compound & symmetry & case & theory & result & experiment \\
\hline
(110) half-Heusler TiNiGe surface & - & 11.9 Å film & DFT-HSE06 & computed smallest direct gap 0.571 eV & - \\
MgYCuP$_{2}$ & P3m1 & - & DFT-HSE06 & computed smallest direct gap 2.050 eV & - \\
Cs$_{2}$SeF$_{4}$Cl$_{2}$ & I4/m & - & DFT-HSE06 & computed smallest direct gap 3.966 eV; hole mass (harmonic mean over directions) 3.314 m_e & - \\
(11$\bar{2}$0) SrCaCu$_{2}$P$_{2}$ surface & P$\bar{3}$m1 & 4.0 Å film & HISS & computed smallest direct gap 1.889 eV & - \\
MgHfO3 & R-3 & (10-11) surface, 13.1 Å film & HSEsol & computed smallest direct gap 5.420 eV & - \\
AgBSe2 & P-1 & sheet, 2 layers & N12-SX & computed smallest direct gap 2.191 eV; hole mass (harmonic mean over directions) 1.730 m_e & - \\
MgCdSSe & Pmn2$_{1}$ & - & DFT-HSE06 & computed smallest direct gap 2.405 eV & - \\
(001) La$_{2}$CrO$_{6}$ surface & C2/c & 16.0 Å film & BEEF-vdW & computed smallest direct gap 2.021 eV & bulk La2CrO6 (C2/c): band gap = 2.39 eV (powder, diffuse reflectance absorption edge) \\
Sc2Ge2Te5 & Cm & (010) surface, 11.7 Å film & DFT-HSE06 & computed smallest direct gap 1.762 eV & - \\
(11$\bar{2}$0) BeHgS$_{2}$ surface & R3m & 7.5 Å film & HSE12 & computed smallest direct gap 2.978 eV & - \\
Cs5F4Cl & C2/m & - & DFT-HSE06 & computed smallest direct gap 6.460 eV & - \\
(001) SrMgGe surface & Pnma & 8.5 Å film & DFT-HSE06 & computed smallest direct gap 0.328 eV & - \\
ZnO (zinc oxide) & I4/m & - & GW (G0W0 from PBEsol) & computed smallest direct gap 2.636 eV & ZnO (P63mc): band gap = 3.44 eV (0 K) \\
KScSe2 & R3m & - & DFT-r2SCAN & computed smallest direct gap 2.376 eV & - \\
In$_{2}$Te$_{5}$ (diindium pentatelluride) & C2/m & - & HSE06+D3 & computed smallest direct gap 1.746 eV & - \\
CsSrCl$_{3}$ (cesium strontium chloride) & P4/mbm & (100) surface plane, 15.5 Å film & BLYP & computed smallest direct gap 4.647 eV & - \\
CdZn4S4Se & I-4m2 & (100) surface, 7.8 Å film & MS-B86bl & computed smallest direct gap 2.360 eV & - \\
NbS$_{2}$F$_{2}$ & P$\bar{1}$ & - & SG4 & computed smallest direct gap 1.773 eV & - \\
CoAsS (cobalt sulfarsenide) & Pmn2$_{1}$ & - & HISS & computed smallest direct gap 2.106 eV & - \\
(11$\bar{2}$0) In$_{3}$Al$_{2}$Sb$_{5}$ surface & R3m & 9.0 Å film & DFT-HSE06 & computed smallest direct gap 1.661 eV & - \\
(010) Cd$_{2}$Zn$_{3}$S$_{5}$ surface & Cm & 7.8 Å film & DFT-HSE06 & computed smallest direct gap 3.123 eV & - \\
(11$\bar{2}$0) HgBiAs surface & P3m1 & 8.2 Å film & r²SCAN+SOC & computed smallest direct gap 0.814 eV & - \\
(010) GaAl$_{2}$Sb$_{3}$ surface & Cc & 19.5 Å film & HISS+SOC & computed smallest direct gap 1.506 eV & - \\
(11$\bar{2}$0) SrHOCl surface & P6$_{3}$mc & 8.2 Å film & AM05 & computed smallest direct gap 4.710 eV & - \\